Crystal & Symmetry & Method & Result & experiment \\
\hline
cubic Ba2MnNbO6 & Fm-3m, no. 225 & r²SCAN & cell volume per atom 13 Å³/atom & - \\
orthorhombic Mn3O2S & C2221, no. 20 & PBE & formation energy per atom -1.1 eV per atom & - \\
orthorhombic HSi3O5F & Ama2, no. 40 & HSE06 & theoretical direct band gap 8.14 eV & - \\
monoclinic strontium metaniobate & - & r²SCAN & theoretical direct band gap 3.53 eV & band gap 4.18 eV (powder, UV-vis diffuse reflectance absorption edge) \\
Na2Sc2Sb2O & I4/mmm & r2SCAN+rVV10 & bulk modulus B 67 GPa & - \\
trigonal HfTi2S6 & P-31m, no. 162 & r2SCAN+D4 & formation energy per atom -1.6 eV per atom & - \\
tetragonal TiTcO4 & P-421m, no. 113 & r²SCAN & cell volume per atom 11 Å³/atom & - \\
tetragonal zinc metaborate & I-4, no. 82 & PBE & mass density 4.19 g/cm3; formation energy with respect to competing phases 45 meV atom⁻¹; cohesive energy 5.83 eV per atom & ZnB2O4 (phase not stated): density 4.2 g/cm³ (single crystal) \\
tetragonal Cs2Sb & I4/m, no. 87 & r2SCAN+rVV10 & total magnetic moment per atom 0.0 Bohr magnetons per atom & - \\
tetragonal RbAg2SbS4 & I-42m, no. 121 & r²SCAN & cell volume per atom 26 Å³/atom & RbAg2SbS4 (P3221): volume 26.49 Å³/atom (diffraction) \\
tetragonal In2SbAs & P-4m2, no. 115 & r²SCAN & bulk modulus B 50 GPa & - \\
rhombohedral MnCr3S6 & R3, no. 146 & r²SCAN & maximum local moment m_max 3.79 μB; μ_0M_s 0.87 T; absolute spin polarisation at the Fermi level 100 %; E(lowest non-FM order) − E(FM) 16.2 meV per magnetic atom & - \\